Computed values

compound & space group & system & functional & cell volume per atom [A^3/atom] & observed \\
\hline
Ni3Si & Pm-3m & - & DFT (PBEsol) & 10.4 & - \\
L21 NbRu$_{2}$Al & - & - & HSE06 hybrid DFT & 14.4 & volume = 14.43 Å³/atom (diffraction) \\
Al3 Ba1 Mg1 & F222 & - & r²SCAN+D3(BJ)-ATM & 24.9 & - \\
AgAlTe2 & Pmn21 & -0.8% biaxial strain in the (100) plane & r2SCAN meta-GGA & 30.8 & unstrained AgAlTe2 (I-42d): volume = 29.31 Å³/atom (diffraction) \\
MgPt2Zn3 & P6/mmm & - & r2SCAN meta-GGA & 16.1 & - \\
F6 Rb3 Zn1 & P$\bar{1}$ & - & r2SCAN meta-GGA & 18.2 & - \\
ordered IrPTe$_{0.75}$S$_{0.25}$ & R3 & - & DFT (PBEsol) & 17.5 & - \\
Au1 Hg1 Pd4 Zr2 & Cmmm & - & r²SCAN+D3(BJ) & 16.8 & - \\